DFT results

DFT-PBEsol predicts that delta-titanium dihydride in #225 has a formation energy of -0.59 eV/atom. In experiments on TiH2 (Fm-3m), the formation enthalpy is -130.3 kJ/mol, or -0.4502 eV/atom (reaction calorimetry with H2 gas at 323 K).